DFT results

crystal & symmetry & case & experimental value & theory & remark & result \\
\hline
As1 N1 Ti2 & P6$_{3}$/mmc & Ti-site Bi, sublattice concentration 1/16 & - & HSE12s & - & density of states N(E) averaged over approximately E$_{F}$ ± 0.4 eV 0.317 states/eV per atom \\
ordered Zr$_{0.75}$Ti$_{0.25}$N & I4/mmm & neutral H interstitial defect, 32 atoms/cell & - & WC & - & density of states N(E) averaged over approximately E$_{F}$ ± 0.4 eV 0.379 states/eV per atom \\
ZrV3Mo2N6 & P3m1 & Cr substituting for Mo (site 1 of 2), 16.7% Cr & - & hybrid DFT (HSE06) & - & density of states N(E) averaged over approximately E$_{F}$ ± 0.4 eV 0.371 states/eV per atom \\
platinum nickel silicide PtNi$_{2}$Si$_{3}$ & R3m & Si-site Sn (site 1 of 3), sublattice concentration 1/12 & - & HISS & - & density of states N(E) averaged over approximately E$_{F}$ ± 0.4 eV 0.284 states/eV per atom \\
lanthanum zinc rhodium germanide LaZnRhGe$_{2}$ & I$\bar{4}$m2 & neutral missing Rh atom, 25 atoms/cell & - & hybrid DFT (HSE06) & - & density of states N(E) averaged over approximately E$_{F}$ ± 0.4 eV 0.306 states/eV per atom \\
B2 CoAl & Pm-3m & Zn substituting for Al, 1 in 16 & - & DFT-LDA & - & density of states N(E) averaged over approximately E$_{F}$ ± 0.4 eV 0.456 states/eV per atom \\
A15 Nb3Ge & Pm-3n & Li substituting for Ge, 12.5% Li & - & TM & doubtful: the average over energy may be far from the value at the Fermi level itself, and can even change the other way & density of states N(E) averaged over approximately E$_{F}$ ± 0.4 eV 1.117 states/eV per atom \\
La1 Mn1 O1 Te2 & C2/m & - & - & DFT (PBEsol) & not the ground state & density of states N(E) averaged over approximately E$_{F}$ ± 0.4 eV 0.402 states/eV per atom; largest local spin magnetic moment μ$_{spin}$ 3.774 μ_B \\
manganese aluminium boride MAB phase & - & - & ordered moment = 0.71 μB (for Mn, 1.6 K, neutron powder diffraction) & HSEsol & - & density of states N(E) averaged over approximately E$_{F}$ ± 0.4 eV 0.131 states/eV per atom; spin polarization ratio near the Fermi energy 68.38 %; largest local spin magnetic moment μ$_{spin}$ 0.622 μ_B \\
zirconium nickel silicide ZrNi$_{2}$Si$_{2}$ & I4/mmm & Ni-site Ge, sublattice concentration 1/10 & - & hybrid DFT (HSE06) & - & density of states N(E) averaged over approximately E$_{F}$ ± 0.4 eV 0.300 states/eV per atom \\
UTcC2 & Pnma & N substituting for C (next to 2 Tc and 4 U), 12.5% N & - & hybrid DFT (HSE06) & - & density of states N(E) averaged over approximately E$_{F}$ ± 0.4 eV 0.655 states/eV per atom \\
Ti$_{3}$NbCo$_{4}$ intermetallic & P4/mmm & - & - & DFT (PBEsol) & - & density of states N(E) averaged over approximately E$_{F}$ ± 0.4 eV 1.119 states/eV per atom \\
Co$_{2}$NiCuAl$_{4}$ intermetallic & Amm2 & - & - & HISS & - & density of states N(E) averaged over approximately E$_{F}$ ± 0.4 eV 0.227 states/eV per atom \\
Y$_{2}$Au intermetallic & Pnma & Au-site Cd, sublattice concentration 1/8 & - & AM05 & - & density of states N(E) averaged over approximately E$_{F}$ ± 0.4 eV 0.864 states/eV per atom \\
Y3PbC & Pm-3m & - & - & WC & - & density of states N(E) averaged over approximately E$_{F}$ ± 0.4 eV 0.441 states/eV per atom \\
BaNb4O6 & Cmmm & Ta substituting for Nb (5-fold site), 1 in 12 & - & HSE12s & - & density of states N(E) averaged over approximately E$_{F}$ ± 0.4 eV 0.158 states/eV per atom \\
SnZnGe2O6 & R3 & neutral Sn vacancy, 40-atom cell & - & hybrid DFT (HSE06) & - & density of states N(E) averaged over approximately E$_{F}$ ± 0.4 eV 0.001 states/eV per atom \\
Y6In2C & Fm-3m & N substituting for C, 1 in 4 & - & DFT (PBEsol) & - & density of states N(E) averaged over approximately E$_{F}$ ± 0.4 eV 0.681 states/eV per atom \\
zirconium titanium silicide ZrTiSi & P4/nmm & neutral N interstitial defect, 24 atoms/cell & - & MGGAC & - & density of states N(E) averaged over approximately E$_{F}$ ± 0.4 eV 0.621 states/eV per atom \\
tantalum tungsten molybdenum phosphide TaWMo$_{4}$P$_{6}$ & P1 & - & - & DFT (PBEsol) & - & density of states N(E) averaged over approximately E$_{F}$ ± 0.4 eV 0.434 states/eV per atom \\
Ti$_{2}$PtPdGa$_{2}$ intermetallic & P$\bar{6}$m2 & Ga-site Hg (next to 3 Pd, 2 Pt and 6 Ti), 6.25% Hg-doped & - & DFT (PBEsol) & - & density of states N(E) averaged over approximately E$_{F}$ ± 0.4 eV 0.655 states/eV per atom \\
Mg$_{2}$Si (dimagnesium silicide) & P$\bar{6}$2m & Si-site Al (site 2 of 2), sublattice concentration 1/18 & - & optB88-vdW & - & density of states N(E) averaged over approximately E$_{F}$ ± 0.4 eV 0.237 states/eV per atom \\
Nb$_{2}$AlC MAX phase & - & Nb-site Sr, sublattice concentration 1/16 & - & DFT (r2SCAN) & - & density of states N(E) averaged over approximately E$_{F}$ ± 0.4 eV 0.353 states/eV per atom \\
scandium rhodium nickel boride ScRh$_{2}$NiB & P4/mmm & - & - & mBEEF & - & density of states N(E) averaged over approximately E$_{F}$ ± 0.4 eV 0.171 states/eV per atom \\
Fe$_{3}$Co$_{5}$ intermetallic & I4/mmm & - & - & WC & - & density of states N(E) averaged over approximately E$_{F}$ ± 0.4 eV 1.383 states/eV per atom; spin polarization ratio near the Fermi energy -17.03 %; largest local spin magnetic moment μ$_{spin}$ 2.423 μ_B \\
tetragonal spinel ZnV$_{2}$O$_{4}$ & - & - & ordered moment = 0.65 μB (for V, 1.8 K, neutron powder diffraction) & hybrid DFT (HSE06) & not the ground state & density of states N(E) averaged over approximately E$_{F}$ ± 0.4 eV 0.011 states/eV per atom; largest local spin magnetic moment μ$_{spin}$ 1.672 μ_B \\
W2Ir9Ni & P4/mmm & - & - & DFT (PBEsol) & - & density of states N(E) averaged over approximately E$_{F}$ ± 0.4 eV 0.760 states/eV per atom \\
La1 Rh6 Sb1 Si3 & P$\bar{6}$m2 & neutral missing Rh atom (4-fold site), 33 atoms/cell & - & DFT (r2SCAN) & - & density of states N(E) averaged over approximately E$_{F}$ ± 0.4 eV 0.402 states/eV per atom \\
BaMgAgGa & R3m & neutral Mg-on-Ag antisite, 32-atom cell & - & DFT (PBEsol) & - & density of states N(E) averaged over approximately E$_{F}$ ± 0.4 eV 0.662 states/eV per atom \\
manganese silicide Mn$_{8}$Si & I4/mmm & neutral Si on the Mn site (next to 11 Mn and 1 Si), 27 atoms/cell & - & BEEF-vdW & doubtful: the cells may be in different spin or electronic states, so their differences needn't come from the stated change & density of states N(E) averaged over approximately E$_{F}$ ± 0.4 eV 1.130 states/eV per atom; net spin magnetization integrated over the cell 3.259 μ_B; largest local spin magnetic moment μ$_{spin}$ 1.613 μ_B \\
Hf$_{2}$IrAl$_{3}$ intermetallic & P6$_{3}$/mmc & - & - & GAM & - & density of states N(E) averaged over approximately E$_{F}$ ± 0.4 eV 0.802 states/eV per atom \\
Y8Si3Te3Se & R-3m & - & - & DFT (PBEsol) & - & density of states N(E) averaged over approximately E$_{F}$ ± 0.4 eV 0.418 states/eV per atom \\